Simulation summary

monoclinic Ba4CoS5 [P2_1/m] by r²SCAN -> volume 29 Å³ per atom
tetragonal O6SbScTi [P4_2nm] by r2SCAN+rVV10 -> volume 11 Å³ per atom
monoclinic AuCuMgO2 [P2_1/c] by r²SCAN -> volume 11 Å³ per atom
rhombohedral BrGdI [R3m] by r2SCAN+rVV10 -> volume 33 Å³ per atom
cubic F2Mn [Fd-3m] by r2SCAN+U -> volume 32 Å³ per atom; vs measured: F2Mn (P42/mnm): volume = 13.11 Å³/atom (diffraction)
LaY2H6 [P4/mmm] by r²SCAN -> volume 13 Å³ per atom
monoclinic CInNi [Pm] by r²SCAN -> volume 15 Å³ per atom
orthorhombic CMn2 [Pbcn] by r²SCAN -> volume 10 Å³ per atom